DFT results

1. YInTaNbO8 [P2]: HSEsol calculated E_g^dir 4.971 eV
2. SrO [P4/nmm]: hybrid DFT (HSE06) calculated E_g^dir 4.784 eV; vs expt.: SrO (Fm-3m): smallest direct gap 5.79 eV (at X, at an unstated temperature, by optical measurements, on a single crystal)